Simulation summary

compound	case	observed	method	remark	unit cell dimension a [Å]	lattice constant c [Å]	calculated density [g cm⁻³]	average nearest-neighbor distance ⟨dNN⟩ [Å]	min. P–1NN distance [Å]	first-shell P bond distance (max.) [Å]
grattarolaite (Fe3PO7)	(0001) biaxial strain, ε = -2.25%	unstrained Fe3PO7 (R3m): density = 4.06 g/cm³ (single crystal, 298 K, X-ray diffraction); unstrained Fe3PO7 (rhombohedral, hexagonal setting, R3m): a = 7.999, c = 6.852 Å (100 K, synchrotron X-ray powder diffraction)	DFT (PBEsol)	not the ground state	7.864	7.078	4.081	1.735	1.534	1.572